First-principles data

Formula; Space group; Case; Theory; Result; observed
GaZr6N4 (0001); #194; slab: large; r2SCAN; adsorption energy E_ads of F at the r2SCAN level -3.153 eV; -
In8Se (332); #139; -; r2SCAN; surface energy 0.25 J m⁻²; -
Ba16Ag8Sc7AlO32; I4/mmm; -; r2SCAN; theoretical band-gap energy 2.33 eV; -
Mo3Mn3C; Fd-3m; (311) surface; r2SCAN; surface energy 2.74 J m⁻²; -
LaMnAl11; C2/m; -; r2SCAN; compression modulus 83 GPa; -
Mn8Si; #42; -; r2SCAN; magnetization M 0.59 μB/atom; -
Ag2CrO2; #164; -; r2SCAN; ΔEf -1.33 eV atom⁻¹; -
Pd4Cu3Ge; #139; -; r2SCAN; "mass per unit volume 10.60 g cm⁻³; ΔE vs. competing phases 17 meV per atom; energy of cohesion 4.26 eV atom⁻¹; electronic DOS g(EF) 0.29 per eV per atom"; -
TiSn23Ge8Te32; Cm; -; r2SCAN+rVV10; theoretical band-gap energy 0.06 eV; -
Mg2PN3; Cc; -; r2SCAN; "G 85 GPa; E 216 GPa"; -
Mn8CoNi9Al18; C2/m; (010) surface; r2SCAN; surface energy 1.74 J m⁻²; -
orthorhombic SrHfO3; #62; -; HSE06; ΔEf -3.46 eV atom⁻¹; formation enthalpy = -1784 kJ/mol (298 K, Kubaschewski's thermochemical tables)
rock-salt ThAs; -; -; r2SCAN; magnetization M 0.00 μB/atom; -
BiAl(BO3)2; #5; -; r2SCAN+rVV10; magnetization M 0.00 μB/atom; -
Ca6Pt2N; #12; -; r2SCAN; "G 21 GPa; E 55 GPa"; -
ScNiB2; #62; -; r2SCAN; "mass per unit volume 5.05 g cm⁻³; ΔE vs. competing phases 34 meV per atom; energy of cohesion 5.96 eV atom⁻¹; electronic DOS g(EF) 0.35 per eV per atom"; -
orthorhombic perovskite CdSnO3; -; -; r2SCAN; "mass per unit volume 7.64 g cm⁻³; ΔE vs. competing phases 9 meV per atom; energy of cohesion 4.17 eV atom⁻¹"; density = 7.615 g/cm³ (perovskite type, X-ray cell volume)
MgZr2Cu; #123; -; r2SCAN; ΔEf 0.00 eV atom⁻¹; -
Ti8CO4; P-4m2; -; r2SCAN; "mass per unit volume 5.09 g cm⁻³; ΔE vs. competing phases 106 meV per atom; energy of cohesion 6.22 eV atom⁻¹; electronic DOS g(EF) 0.71 per eV per atom"; -
Cs4MgCl6; R-3c; -; r2SCAN; "G 9 GPa; E 22 GPa"; -
RaNb2O6; #14; -; HSE06; theoretical band-gap energy 4.11 eV; -
BaZnAsF; P4/nmm; -; r2SCAN+rVV10; compression modulus 58 GPa; bulk modulus = 56 GPa (powder, synchrotron XRD in a diamond anvil cell to 17.5 GPa)
scheelite-type BaWO4; #88; -; r2SCAN; "mass per unit volume 6.33 g cm⁻³; ΔE vs. competing phases -88 meV per atom; energy of cohesion 6.42 eV atom⁻¹"; density = 6.35 g/cm³ (tetragonal)
NdSbO4; #14; -; r2SCAN; "mass per unit volume 6.84 g cm⁻³; ΔE vs. competing phases -58 meV per atom"; -